Computed values

- SZn (R3m): r2SCAN meta-GGA Pugh's ratio B/G 2.19, longitudinal sound velocity v<sub>L</sub> 5.52 km s⁻¹, shear-wave speed c<sub>s</sub> 2.94 km s⁻¹, mean sound velocity v<sub>m</sub> 3.29 km s⁻¹, characteristic Debye temperature Θ 363 K, κ<sub>ph</sub>,min 0.87 W m⁻¹ K⁻¹; vs lab value: SZn (F-43m): transverse speed of sound 2.776 km/s (295 K, Voigt-Reuss-Hill average of measured elastic constants); SZn (sphalerite, F-43m): longitudinal speed of sound 5.31 km/s, Debye temperature 310 K
- TiNbCo (Cmcm): r2SCAN meta-GGA (remark: metallic, and in good metals electrons carry most of the heat) Pugh's ratio B/G 2.21, longitudinal sound velocity v<sub>L</sub> 6.02 km s⁻¹, shear-wave speed c<sub>s</sub> 3.20 km s⁻¹, mean sound velocity v<sub>m</sub> 3.57 km s⁻¹, characteristic Debye temperature Θ 429 K, κ<sub>ph</sub>,min 1.1 W m⁻¹ K⁻¹
- NaNp2F9 (Pnma): r2SCAN meta-GGA Pugh's ratio B/G 2.31, longitudinal sound velocity v<sub>L</sub> 4.32 km s⁻¹, shear-wave speed c<sub>s</sub> 2.26 km s⁻¹, mean sound velocity v<sub>m</sub> 2.53 km s⁻¹, characteristic Debye temperature Θ 314 K, κ<sub>ph</sub>,min 0.85 W m⁻¹ K⁻¹
- Rb<sub>2</sub>CuCr<sub>4</sub>O<sub>14</sub>·2H<sub>2</sub>O (P-1): r2SCAN meta-GGA Pugh's ratio B/G 2.10, longitudinal sound velocity v<sub>L</sub> 3.14 km s⁻¹, shear-wave speed c<sub>s</sub> 1.70 km s⁻¹, mean sound velocity v<sub>m</sub> 1.89 km s⁻¹, characteristic Debye temperature Θ 233 K, κ<sub>ph</sub>,min 0.62 W m⁻¹ K⁻¹
- AuCNZr<sub>3</sub> (P-3m1): r2SCAN meta-GGA (remark: metallic, and in good metals electrons carry most of the heat) Pugh's ratio B/G 2.46, longitudinal sound velocity v<sub>L</sub> 5.60 km s⁻¹, shear-wave speed c<sub>s</sub> 2.88 km s⁻¹, mean sound velocity v<sub>m</sub> 3.22 km s⁻¹, characteristic Debye temperature Θ 386 K, κ<sub>ph</sub>,min 1.0 W m⁻¹ K⁻¹
- AgNY<sub>3</sub> (Imma): r2SCAN meta-GGA (remark: metallic, and in good metals electrons carry most of the heat) Pugh's ratio B/G 1.96, longitudinal sound velocity v<sub>L</sub> 5.03 km s⁻¹, shear-wave speed c<sub>s</sub> 2.77 km s⁻¹, mean sound velocity v<sub>m</sub> 3.09 km s⁻¹, characteristic Debye temperature Θ 330 K, κ<sub>ph</sub>,min 0.76 W m⁻¹ K⁻¹
- CsGaS<sub>2</sub>-mC16: r²SCAN+rVV10 Pugh's ratio B/G 2.09, longitudinal sound velocity v<sub>L</sub> 2.91 km s⁻¹, shear-wave speed c<sub>s</sub> 1.57 km s⁻¹, mean sound velocity v<sub>m</sub> 1.75 km s⁻¹, characteristic Debye temperature Θ 168 K, κ<sub>ph</sub>,min 0.35 W m⁻¹ K⁻¹
- B<sub>4</sub>Mo<sub>2</sub>NbV (Amm2): r2SCAN meta-GGA (remark: metallic, and in good metals electrons carry most of the heat) Pugh's ratio B/G 1.42, longitudinal sound velocity v<sub>L</sub> 8.71 km s⁻¹, shear-wave speed c<sub>s</sub> 5.25 km s⁻¹, mean sound velocity v<sub>m</sub> 5.80 km s⁻¹, characteristic Debye temperature Θ 795 K, κ<sub>ph</sub>,min 2.3 W m⁻¹ K⁻¹
- ordered W<sub>0.75</sub>Mo<sub>0.25</sub>Te<sub>0.5</sub>Se<sub>0.5</sub>S (P3m1): r²SCAN+rVV10 (remark: metallic, and in good metals electrons carry most of the heat) Pugh's ratio B/G 1.46, longitudinal sound velocity v<sub>L</sub> 3.58 km s⁻¹, shear-wave speed c<sub>s</sub> 2.15 km s⁻¹, mean sound velocity v<sub>m</sub> 2.37 km s⁻¹, characteristic Debye temperature Θ 259 K, κ<sub>ph</sub>,min 0.59 W m⁻¹ K⁻¹
- Zn7V3O12(SO4)(OH)3 (P63mc): r2SCAN meta-GGA Pugh's ratio B/G 3.21, longitudinal sound velocity v<sub>L</sub> 5.78 km s⁻¹, shear-wave speed c<sub>s</sub> 2.71 km s⁻¹, mean sound velocity v<sub>m</sub> 3.05 km s⁻¹, characteristic Debye temperature Θ 408 K, κ<sub>ph</sub>,min 1.3 W m⁻¹ K⁻¹
- ordered BaPt<sub>2</sub>In<sub>0.5</sub>Ga<sub>1.5</sub> (P-4m2): r2SCAN meta-GGA (remark: metallic, and in good metals electrons carry most of the heat) Pugh's ratio B/G 5.48, longitudinal sound velocity v<sub>L</sub> 3.28 km s⁻¹, shear-wave speed c<sub>s</sub> 1.26 km s⁻¹, mean sound velocity v<sub>m</sub> 1.42 km s⁻¹, characteristic Debye temperature Θ 152 K, κ<sub>ph</sub>,min 0.41 W m⁻¹ K⁻¹
- Hf6PtSb2 (P-62m): r2SCAN meta-GGA (remark: metallic, and in good metals electrons carry most of the heat) Pugh's ratio B/G 1.90, longitudinal sound velocity v<sub>L</sub> 4.21 km s⁻¹, shear-wave speed c<sub>s</sub> 2.34 km s⁻¹, mean sound velocity v<sub>m</sub> 2.61 km s⁻¹, characteristic Debye temperature Θ 281 K, κ<sub>ph</sub>,min 0.65 W m⁻¹ K⁻¹
- MgN<sub>4</sub>WZn<sub>2</sub> (I-42m): r2SCAN meta-GGA Pugh's ratio B/G 2.23, longitudinal sound velocity v<sub>L</sub> 6.04 km s⁻¹, shear-wave speed c<sub>s</sub> 3.20 km s⁻¹, mean sound velocity v<sub>m</sub> 3.58 km s⁻¹, characteristic Debye temperature Θ 461 K, κ<sub>ph</sub>,min 1.3 W m⁻¹ K⁻¹
- MnN<sub>3</sub>Sr<sub>3</sub> (Cmcm): r2SCAN meta-GGA Pugh's ratio B/G 1.88, longitudinal sound velocity v<sub>L</sub> 5.27 km s⁻¹, shear-wave speed c<sub>s</sub> 2.94 km s⁻¹, mean sound velocity v<sub>m</sub> 3.28 km s⁻¹, characteristic Debye temperature Θ 373 K, κ<sub>ph</sub>,min 0.91 W m⁻¹ K⁻¹
- Ag<sub>4</sub>Au<sub>3</sub>Pd (C2/m): r2SCAN meta-GGA (remark: metallic, and in good metals electrons carry most of the heat) Pugh's ratio B/G 4.34, longitudinal sound velocity v<sub>L</sub> 3.52 km s⁻¹, shear-wave speed c<sub>s</sub> 1.48 km s⁻¹, mean sound velocity v<sub>m</sub> 1.67 km s⁻¹, characteristic Debye temperature Θ 193 K, κ<sub>ph</sub>,min 0.54 W m⁻¹ K⁻¹
- Ag3CrF7 (Cm): r²SCAN+U Pugh's ratio B/G 4.17, longitudinal sound velocity v<sub>L</sub> 3.74 km s⁻¹, shear-wave speed c<sub>s</sub> 1.59 km s⁻¹, mean sound velocity v<sub>m</sub> 1.80 km s⁻¹, characteristic Debye temperature Θ 225 K, κ<sub>ph</sub>,min 0.68 W m⁻¹ K⁻¹
- Br<sub>9</sub>Cs<sub>3</sub>Nb<sub>2</sub> (P6<sub>3</sub>/mmc): r²SCAN+rVV10 Pugh's ratio B/G 1.74, longitudinal sound velocity v<sub>L</sub> 2.48 km s⁻¹, shear-wave speed c<sub>s</sub> 1.41 km s⁻¹, mean sound velocity v<sub>m</sub> 1.57 km s⁻¹, characteristic Debye temperature Θ 145 K, κ<sub>ph</sub>,min 0.29 W m⁻¹ K⁻¹
- CaRh<sub>5</sub>Sb<sub>2</sub> (Immm): r2SCAN meta-GGA (remark: metallic, and in good metals electrons carry most of the heat) Pugh's ratio B/G 3.07, longitudinal sound velocity v<sub>L</sub> 4.76 km s⁻¹, shear-wave speed c<sub>s</sub> 2.27 km s⁻¹, mean sound velocity v<sub>m</sub> 2.55 km s⁻¹, characteristic Debye temperature Θ 288 K, κ<sub>ph</sub>,min 0.75 W m⁻¹ K⁻¹
- Cs<sub>2</sub>O<sub>4</sub>S (Pnma): r2SCAN meta-GGA Pugh's ratio B/G 2.10, longitudinal sound velocity v<sub>L</sub> 3.23 km s⁻¹, shear-wave speed c<sub>s</sub> 1.74 km s⁻¹, mean sound velocity v<sub>m</sub> 1.94 km s⁻¹, characteristic Debye temperature Θ 212 K, κ<sub>ph</sub>,min 0.50 W m⁻¹ K⁻¹
- Ca2La3Sb3O14 (R-3m): r2SCAN meta-GGA Pugh's ratio B/G 1.82, longitudinal sound velocity v<sub>L</sub> 6.71 km s⁻¹, shear-wave speed c<sub>s</sub> 3.78 km s⁻¹, mean sound velocity v<sub>m</sub> 4.21 km s⁻¹, characteristic Debye temperature Θ 521 K, κ<sub>ph</sub>,min 1.4 W m⁻¹ K⁻¹
- HfS<sub>8</sub>Ti<sub>4</sub> (R-3m): r2SCAN meta-GGA (remark: metallic, and in good metals electrons carry most of the heat) Pugh's ratio B/G 1.37, longitudinal sound velocity v<sub>L</sub> 5.89 km s⁻¹, shear-wave speed c<sub>s</sub> 3.58 km s⁻¹, mean sound velocity v<sub>m</sub> 3.95 km s⁻¹, characteristic Debye temperature Θ 443 K, κ<sub>ph</sub>,min 1.0 W m⁻¹ K⁻¹
- CsPt<sub>2</sub>S<sub>3</sub> (R-3m): r²SCAN+rVV10 Pugh's ratio B/G 2.15, longitudinal sound velocity v<sub>L</sub> 3.06 km s⁻¹, shear-wave speed c<sub>s</sub> 1.64 km s⁻¹, mean sound velocity v<sub>m</sub> 1.83 km s⁻¹, characteristic Debye temperature Θ 186 K, κ<sub>ph</sub>,min 0.41 W m⁻¹ K⁻¹
- Hf<sub>4</sub>O (Fdd2): r2SCAN meta-GGA (remark: metallic, and in good metals electrons carry most of the heat) Pugh's ratio B/G 1.84, longitudinal sound velocity v<sub>L</sub> 4.35 km s⁻¹, shear-wave speed c<sub>s</sub> 2.44 km s⁻¹, mean sound velocity v<sub>m</sub> 2.72 km s⁻¹, characteristic Debye temperature Θ 307 K, κ<sub>ph</sub>,min 0.74 W m⁻¹ K⁻¹
- Mn<sub>4</sub>TiV<sub>5</sub> (P4/mmm): r2SCAN meta-GGA (remark: metallic, and in good metals electrons carry most of the heat) Pugh's ratio B/G 1.20, longitudinal sound velocity v<sub>L</sub> 5.36 km s⁻¹, shear-wave speed c<sub>s</sub> 3.37 km s⁻¹, mean sound velocity v<sub>m</sub> 3.71 km s⁻¹, characteristic Debye temperature Θ 461 K, κ<sub>ph</sub>,min 1.2 W m⁻¹ K⁻¹